Simulation summary

Within HSE06, the (10-10) surface of CaBi (P63/mmc) (8.4 Å film) (remark: doubtful) is found to have an electron affinity of 2.69 eV.

Pb substituting for V in VSi2 (P3212) (1 in 9) was studied in HSE06, where its substitution energy equals 7.63 eV.

Be replacing Bi (Be(Bi)) (3-fold site) in laitakarite (Bi4Se3) (R-3m) (1 out of 16) was studied in LDA (remark: doubtful: it includes the strain energy of another functional's geometry), where its substitution energy equals 2.10 eV.

Within GGA-PBEsol, the (110) surface of Sc5SnBi4 (I4/m) (6.6 Å film) is found to have a surface energy of 0.88 J/m2.

S substituting for Cl in Rb2AgCoCl6 (Fm-3m) (1 in 24) was studied in MS1 (remark: doubtful: it includes the strain energy of another functional's geometry), where its substitution energy equals 3.52 eV.

the (110) tetragonal AgCu2 surface (I4/mmm) (t_film = 9.6 Å) was studied in GGA-PBEsol, where its work function equals 4.49 eV.

An atomically thin sheet of tetragonal VPO5 (P4/nmm) (1L nanosheet) was studied in r2SCAN+D3(BJ), where its hole mass (harmonic mean over directions) equals 1.642 m_e.

Pd replacing Nb (Pd(Nb)) (3-fold site) in hexagonal perovskite Ba5Nb4O15 (1 out of 4) was studied in r2SCAN+rVV10, where its net spin moment of the cell equals 1 μB and its largest spin moment on one atom equals 0.259 μB.

Within HSE06+D3(BJ), monoclinic Zr2VTe6 (C2/m) is found to have a net moment of 0.20 μB/atom.

tetragonal PdAu2In (I-4m2) was studied in PET-OMAD-S (machine-learned potential), where its lowest optical phonon at the zone centre (negative if imaginary) equals 81.25 cm⁻¹.

monoclinic Pd2Au2AgCu2 (C2/m) was studied in PET-OMat-S (machine-learned potential), where its energy of formation equals -0.10 eV/atom.

In experiments on undoped PbSe0.5Te0.5 (alloy, Fm-3m), the band gap is 0.3 eV (300 K, optical gap). As replacing Se (As(Se)) in rhombohedral ordered PbSe0.5Te0.5 (R3m) (1 out of 7) was studied in LDA, where its computed widest gap near the Fermi level equals 0.777 eV and its computed gap between filled and empty levels equals 0.000 eV.

Within HLE17, the (010) orthorhombic Al2B3As3Sb2 surface (Imm2) (t_film = 5.6 Å) (remark: doubtful: the cells may differ in a second way, such as a distortion that only some of them made, so their differences needn't come from the stated change) is found to have a density of states within about 0.2 eV of the Fermi level of 0.340 states/eV per atom.

Ca substituting for Cu in Cu2ZnI4 (I-42m) (1 in 10) was studied in r²SCAN, where its lattice constant a equals 6.110 Å, its lattice constant c equals 12.23 Å, its mean distance from the doped site to its 4 nearest neighbours equals 2.992 Å and its change in volume per atom equals 3.929 %.

Mg substituting for Co in Ta2Co (I4/mcm) (1 in 8) was studied in HSE06, where its density of states within about 0.4 eV of the Fermi level equals 0.663 states/eV per atom.

Within PET-MAD-S 1.6 (machine-learned potential), orthorhombic Sr2Bi2Cu2S4TeSe (Amm2) (remark: doubtful: the cell and its end members may not have kept one structure) is found to have an energy of mixing from SrBiCuS2Se and SrBiCuS2Te in the Cmcm structure of 5.316 meV/atom.

tetragonal BaPdP (I41md) was studied in r²SCAN, where its density of states within about 0.2 eV of the Fermi level equals 0.572 states/eV per atom.

A neutral Mo monovacancy (V(Mo)) (site 3 of 4) in triclinic TaW5Mo3 (P-1) (36-atom cell, chemical potentials of the pure elements) was studied in PET-OMAD-S (machine-learned potential), where its defect formation energy equals 3.49 eV.

Mg replacing Ag (Mg(Ag)) in a sheet of Ag2TcBr6 (1 out of 8) was studied in r²SCAN, where its substitution energy equals -3.59 eV.

Within BEEF-vdW, orthorhombic ScGe (Cmcm) is found to have a density of states within about 0.4 eV of the Fermi level of 0.528 states/eV per atom.

orthorhombic W3Mo2Ni (Amm2) was studied in GGA-PBEsol, where its lowest optical phonon at the zone centre (negative if imaginary) equals 74.23 cm⁻¹.

Within r2SCAN+rVV10, LaY3PtCu3 (Pmm2) is found to have a density of states within about 0.4 eV of the Fermi level of 0.741 states/eV per atom and an energy of mixing from Y4PtCu3 and La4PtCu3 in the Pmm2 structure of 9.267 meV/atom.

Neutral antisite Te on the Bi sublattice (Te(Bi)) in monoclinic Bi2Sb2Se3Te3 (C2/m) (30-atom cell, chemical potentials of the pure elements) was studied in rVV10, where its defect formation energy equals 1.34 eV.

Within HSE06, RbLi2BiCl6 (R-3) is found to have a computed widest gap near the Fermi level of 4.778 eV and a computed gap between filled and empty levels of 4.778 eV.

O replacing N (O(N)) (next to 3 Hf and 3 Sc) in rhombohedral Sc5Hf3N8 (R-3m) (1 out of 16) was studied in r²SCAN, where its substitution energy equals -1.49 eV.

Within r2SCAN+rVV10, trigonal PbAl2ZrO6 (P-3m1) is found to have an energy of formation of -2.79 eV/atom.

A neutral In monovacancy (V(In)) (site 5 of 7) in monoclinic In7GaSe7S (Pm) (32-atom host supercell) was studied in LDA, where its computed widest gap near the Fermi level equals 0.541 eV and its computed gap between filled and empty levels equals 0.000 eV.

Sb substituting for Te (next to 1 Ti and 2 Zr) in HfZr2TiTe8 (P2/m) (1 in 16) was studied in MACE-MPA-0 (machine-learned potential) (remark: doubtful: it includes the strain energy of another functional's geometry), where its substitution energy equals 1.30 eV.

rhombohedral Sc4Zn3Al (R-3m) was studied in r2SCAN+D3(BJ), where its density of states within about 0.4 eV of the Fermi level equals 0.647 states/eV per atom.

the (110) orthorhombic PbSn2S2Se surface (Cmc21) (t_film = 17.0 Å) was studied in rev-vdW-DF2 (remark: doubtful: the cells may differ in a second way, such as a distortion that only some of them made, so their differences needn't come from the stated change), where its ionization energy equals 4.82 eV.

Within GGA-PBEsol, monoclinic Ba2AgIn2 (C2/m) is found to have a density of states within about 0.4 eV of the Fermi level of 0.590 states/eV per atom.

Si replacing Ga (Si(Ga)) in trigonal InGeGaTe3 (P3m1) (1 out of 4) was studied in r2SCAN-L (remark: doubtful: it includes the strain energy of another functional's geometry), where its substitution energy equals 0.96 eV.